Computed values

W₃NbMo₂Ru₃Ni₃ (P1̄) / r2SCAN / average bond length from Nb to its 12 closest atoms: 2.721 Å
L12 Pt₃Sn, +1% (001) biaxial strain / r2SCAN / volume per atom: 16.4 Å³ per atom [lab value: unstrained Pt3Sn (Pm-3m): volume = 16.00 Å³/atom (diffraction)]
ScTiPtGa (P4mm) / PBEsol (remark: without LO-TO splitting) / top zone-centre optical mode: 257 cm^-1
ZrTaFe₂ (P4/mmm) / EAM (force field) / volume per atom: 14.7 Å³ per atom
TiMoGeC₃ (P3m1), using the TiMoSiC₃ cell parameters / r2SCAN / lowest optical phonon frequency at Γ (imaginary shown as negative): 62.41 cm^-1
TaPd (P4/mmm) / WC / basal-plane resistivity scaling figure of merit (ρ0λ): 7.177 10⁻¹⁶ Ω m² / (ρλ)_c: 7.871 10⁻¹⁶ Ω m²
ordered Ba₀.₇₅Ca₀.₂₅Se (Cmmm) / LDA / Debye temperature ΘD from the average sound velocity: 237.2 K
BaIrNiGa (R3m) / PBEsol / electron-phonon resistivity at 300 K: 80.9 μΩ-cm
delafossite CuAlO2 (R-3m), +0.8% uniaxial strain along [11-20] / r2SCAN (remark: without LO-TO splitting) / top zone-centre optical mode: 771 cm^-1 [lab value: unstrained CuAlO2 (delafossite 3R, R-3m): highest zone-centre phonon = 773 cm⁻¹ (powder, 300 K, Raman spectroscopy)]
ordered InAl₀.₇₅Ga₀.₂₅O₃ (P1̄) / PBEsol / static dielectric constant ε0: 26.9
CaLaAgGa (F-43m) / HSE06 / enthalpy of formation: -0.45 eV/atom
CsK₂TlF₄ (Cm) / HSE06 (remark: doubtful: it includes the strain energy of another functional's geometry) / Cs₃TlF₄–K₃TlF₄ mixing energy (R3m endmembers as reference): 30.36 meV atom⁻¹
TiIrCoAl (F-43m), at 12 GPa / HSE06 / lowest optical phonon frequency at Γ (imaginary shown as negative): 210.9 cm^-1
Mg4ZnS3Se2 (R3m), +1% biaxial strain in the (0001) plane, other dimensions held / r2SCAN / average nearest-neighbour interatomic distance: 2.455 Å / min. S–1NN distance: 2.344 Å / longest S bond length in the first coordination shell: 2.484 Å
AlB₃As₄ (R3m) / PBEsol / volume per atom: 15.6 Å³ per atom
Mg₃BeH₄F₄ (C2) / PET-MAD-S 1.6 (machine-learned potential) / volume per atom: 17.0 Å³ per atom